{"formula": "TaNbCr4", "sg": "F-43m, no. 216", "case": "on the lattice of HfNbCr4", "xc": "r²SCAN", "calculated VBM–CBM gap [eV]": 0.00}
{"formula": "Zn6SeTe5", "sg": "P3m1, no. 156", "xc": "HSE", "calculated VBM–CBM gap [eV]": 1.62}
{"formula": "Sc2GeSe4", "sg": "C2/m, no. 12", "xc": "GGA-PBEsol", "remark": "doubtful", "static ε_r": 45.1}
{"formula": "CdPb3Se3Te", "sg": "R3m, no. 160", "xc": "HSE", "remark": "without LO-TO splitting", "highest Γ-point phonon frequency [cm-1]": 171}
{"formula": "ScPS", "sg": "P4/nmm, no. 129", "xc": "GGA-PBEsol", "enthalpy of formation [eV atom⁻¹]": -1.52}
{"formula": "LaTi2Zn", "sg": "P4/mmm, no. 123", "case": "on the lattice of LaSc2Zn", "xc": "optB88-vdW", "mean Fermi speed [10⁵ m/s]": 1.653}
{"formula": "LiAgO2", "sg": "C2/c, no. 15", "xc": "GGA-PBEsol", "mean atomic volume [A^3/atom]": 11.6}
{"formula": "NbVN2", "sg": "Pmm2, no. 25", "case": "2 + 2 superlattice", "xc": "AM05", "DOS near E_F (about ±0.4 eV) [states/eV per atom]": 0.211}
{"formula": "SrCaZnAs2", "sg": "Cmc21, no. 36", "case": "+0.8% biaxial strain in the (100) plane", "xc": "HSE", "calculated minimum direct band gap [eV]": 1.391, "E_strain [meV/atom]": 0.880, "average in-plane stress (tensile positive) [GPa]": 0.687}
{"formula": "ZnSn4SeTe4", "sg": "I4mm, no. 107", "xc": "r²SCAN", "DOS near E_F (about ±0.2 eV) [states/eV per atom]": 0.079}
{"formula": "NiSn2", "sg": "Fm-3m", "xc": "GGA-PBEsol", "remark": "without LO-TO splitting", "highest Γ-point phonon frequency [cm-1]": 167}
{"formula": "Se2Te", "sg": "C2", "xc": "HSE06+D3", "remark": "without LO-TO splitting", "highest Γ-point phonon frequency [cm-1]": 239}
{"formula": "ZrSnSSe3", "sg": "P3m1, no. 156", "xc": "DFT-LDA", "remark": "without LO-TO splitting", "highest Γ-point phonon frequency [cm-1]": 301}
{"formula": "gray tin (tin)", "xc": "GGA-PBEsol", "mean atomic volume [A^3/atom]": 35.0, "lab value": "volume 34.19 Å³/atom (diffraction)"}
{"formula": "bismuth metasilicate", "sg": "Cmc21, no. 36", "case": "-1% uniaxial strain along [100]", "xc": "optB88-vdW", "mean atomic volume [A^3/atom]": 14.4}
{"formula": "InAlN2", "sg": "R-3m, no. 166", "case": "at 2.5 GPa", "xc": "SevenNet-0 (machine-learned potential)", "mean atomic volume [A^3/atom]": 10.6}
{"formula": "Rb4I3BrF4", "sg": "Amm2, no. 38", "xc": "DFT-LDA", "calculated VBM–CBM gap [eV]": 1.37}
{"formula": "NbPt4", "sg": "I4/m, no. 87", "xc": "MS0", "mean atomic volume [A^3/atom]": 15.1}
{"formula": "CuSiSO2", "sg": "Pmc21, no. 26", "xc": "r²SCAN+D3(BJ)", "lowest zone-centre optic mode frequency (negative when imaginary) [cm-1]": 60.82}
{"formula": "Ti4SnN2O", "sg": "P-6m2, no. 187", "xc": "GGA-PBEsol", "mean atomic volume [A^3/atom]": 11.8}
{"formula": "NaLiRb2S2", "sg": "C2, no. 5", "xc": "PBEsol+D3(BJ)", "m_e* [m0]": 0.29}
{"formula": "Li3Cu", "sg": "Pmm2", "xc": "PET-OMAD-S (machine-learned potential)", "remark": "without LO-TO splitting", "highest Γ-point phonon frequency [cm-1]": 427}
{"formula": "Rb2Mg2H4ClF", "sg": "I4/mmm, no. 139", "xc": "r²SCAN+D4", "average high-frequency dielectric constant": 3.050, "direction-averaged n(0)": 1.746, "optical anisotropy Δn (n_e − n_o)": -0.065}
{"formula": "In4S4TeSe", "sg": "Imm2", "xc": "r²SCAN+D3(BJ)", "average high-frequency dielectric constant": 5.114, "direction-averaged n(0)": 2.261}